Computed values

When hexagonal InFeO<sub>3</sub> (#194) is calculated with HSEsol, the computed E<sub>g</sub> (direct) is 3.02 eV, the D<sub>calc</sub> is 6.34 g cm⁻³ and the decomposition energy ΔE<sub>d</sub> (compound minus competing phases) is 13 meV per atom.

When K2ZnO2 (Ibam, orthorhombic) is calculated with HSE06, the computed E<sub>g</sub> (direct) is 3.71 eV.

As measured, BP (F-43m) has a smallest direct gap of 4.25 eV (film, photo- and electroreflectance). When zinc-blende BP (F-43m) is calculated with HSE06, the computed E<sub>g</sub> (direct) is 4.34 eV.

Measurements on Al2BaO4 (P63) find an optical gap of 6.5 eV (roughly, at 10 K, by ultraviolet excitation spectroscopy, on a powder). When orthorhombic Al<sub>2</sub>BaO<sub>4</sub> (#62) is calculated with r2SCAN, the computed E<sub>g</sub> (direct) is 3.47 eV.